Formula	Symmetry	System	experiment	Functional	Remark	Result
lonsdaleite (carbon)	-	-	volume 5.56 Å³/atom (diffraction)	PET-OMAD-S (machine-learned potential)	-	volume 5.6 Å³ per atom
V6Nb	R-3	-	-	DFT (PBEsol)	-	density of states within about 0.2 eV of the Fermi level 1.573 states/eV per atom; shear modulus (Hill average) 40.29 GPa; Young's modulus (Hill average) 112.9 GPa; elastic constant C11 242.3 GPa; elastic constant C12 163.5 GPa; elastic constant C13 165.8 GPa
Ca2FeWO6	Fm-3m, #225	-	-	DFT (r2SCAN)	-	volume 11.9 Å³ per atom
Ba2AuAl2	R-3m, #166	-	-	hybrid DFT (HSE06)	doubtful	density of states within about 0.2 eV of the Fermi level 0.720 states/eV per atom
Ti3InN	Pm-3m, #221	(001) in-plane biaxial strain of +1%	-	DFT (LDA)	-	energy relative to the unstrained cell 0.926 meV/atom; mean in-plane stress, positive in tension 1.452 GPa
ZrCdCu	P-6m2	-	-	DFT (PBEsol)	-	volume 17.3 Å³ per atom
Sc2SbTe	P4/mmm, #123	-	-	DFT (r2SCAN)	-	resistivity from phonons at 300 K (in the basal plane) 28.34 μΩ cm; resistivity from phonons at 300 K (along c) 23.69 μΩ cm; electron-phonon coupling constant λ 0.309; electrons' mean free path at 300 K 6.833 nm
CdZn3S2Se2	Amm2, #38	-	-	PET-OMat-S (machine-learned potential)	-	volume 23.3 Å³ per atom
V2NiSi2	Immm, #71	-	-	hybrid DFT (HSE06)	-	density of states within about 0.2 eV of the Fermi level 0.265 states/eV per atom
Na2ThBr2I4	C2/m, #12	-	-	DFT (PBEsol)	without LO-TO splitting	highest zone-center phonon frequency 183 cm⁻¹
Nb2NiAl3	R-3m, #166	-	-	DFT (r2SCAN)	without LO-TO splitting	highest zone-center phonon frequency 541 cm⁻¹
GaAl4As4Sb	Imm2, #44	-	-	DFT (r2SCAN)	-	density 4.129 g/cm³; mean distance to the nearest neighbour 2.487 Å; lattice constant a 4.087 Å; lattice constant b 4.088 Å; lattice constant c 28.85 Å; mean distance from the Ga site to its 4 nearest neighbours 2.477 Å
Zr2VGa3	R-3m	-	-	DFT (PBEsol)	without LO-TO splitting	highest zone-center phonon frequency 366 cm⁻¹
MgCd2HgSe4	P3m1	-	-	DFT (PBEsol)	-	formation energy -0.63 eV per atom
SrCaPt3Zn	R3m, #160	uniaxially strained by +1.5% along [1-100]	-	DFT (PBEsol)	-	density of states within about 0.2 eV of the Fermi level 0.286 states/eV per atom; energy relative to the unstrained cell 2.181 meV/atom; uniaxial stress, positive in tension 2.450 GPa
La6InAgZn4	I4/mmm	-	-	DFT (PBEsol)	-	lowest optical phonon at the zone centre (negative if imaginary) 26.80 cm⁻¹
NbPdCu4	F-43m	-	-	PET-OMat-S (machine-learned potential)	-	formation energy -0.10 eV per atom
Na2CdGeSe4	I-42m, #121	-	-	DFT (r2SCAN)	-	mean electron effective mass 0.41 electron masses
TiV5	C2/m, #12	-	-	MACE-MPA-0 (machine-learned potential)	-	shear modulus (Hill average) 33.85 GPa; Young's modulus (Hill average) 93.80 GPa; Poisson's ratio (Hill average) 0.386; longitudinal speed of sound in a polycrystal 5.499 km/s; transverse speed of sound in a polycrystal 2.374 km/s; elastic Debye temperature 331.8 K
Co2Ni2GeSi	P4mm, #99	-	-	hybrid DFT (HSE06)	-	density of states within about 0.2 eV of the Fermi level 0.311 states/eV per atom; spin polarisation near the Fermi level 23.04 %; largest spin moment on one atom 1.826 μB
MgLaPt2Al2	P-3m1	-	-	DFT (PBEsol)	-	lowest optical phonon at the zone centre (negative if imaginary) 70.30 cm⁻¹
YZnPS	R-3m	-	-	rVV10	-	lowest optical phonon at the zone centre (negative if imaginary) 40.44 cm⁻¹
Al4P2AsSb	Amm2, #38	-	-	PET-OMAD-S (machine-learned potential)	-	formation energy -0.38 eV per atom
Ag2SiS3	Cmc2_1, #36	-	-	DFT (PBEsol)	-	mean electronic relative permittivity 7.496; long-wavelength refractive index (mean over directions) 2.738
In5GaSb5As	P3m1, #156	-	-	DFT (PBEsol)	-	elastic constant C44 19.57 GPa; Poisson's ratio (Hill average) 0.295; Vickers hardness (empirical estimate) 3.255 GPa; longitudinal speed of sound in a polycrystal 3.622 km/s; transverse speed of sound in a polycrystal 1.954 km/s; elastic Debye temperature 203.4 K
Ru7Rh	Fm-3m	-	-	PET-OMat-S (machine-learned potential)	-	volume 13.8 Å³ per atom
CdSb2PbO6	R3, #146	-	-	hybrid DFT (HSE06)	-	calculated band gap 2.32 eV
Cs2SrHgCl6	Fm-3m, #225	-	-	r²SCAN+D3(BJ)	-	calculated band gap 3.38 eV
ordered Hf0.5Zr0.5Si	Amm2, #38	lattice parameters set to HfZrGa2 values	-	MS2	-	density of states within about 0.2 eV of the Fermi level 0.286 states/eV per atom; mean Fermi velocity 4.306 10⁵ m/s
ordered Sc0.875Ga0.125N	P4/mmm, #123	-	-	DFT (PBEsol)	-	volume 11.0 Å³ per atom
CaHgF4	P4/mmm	-	-	BLYP	-	volume 14.5 Å³ per atom
zinc-blende cobalt mononitride	-	under an applied pressure of 6 GPa	-	MN12-L	-	density of states within about 0.2 eV of the Fermi level 0.750 states/eV per atom; mean Fermi velocity 4.658 10⁵ m/s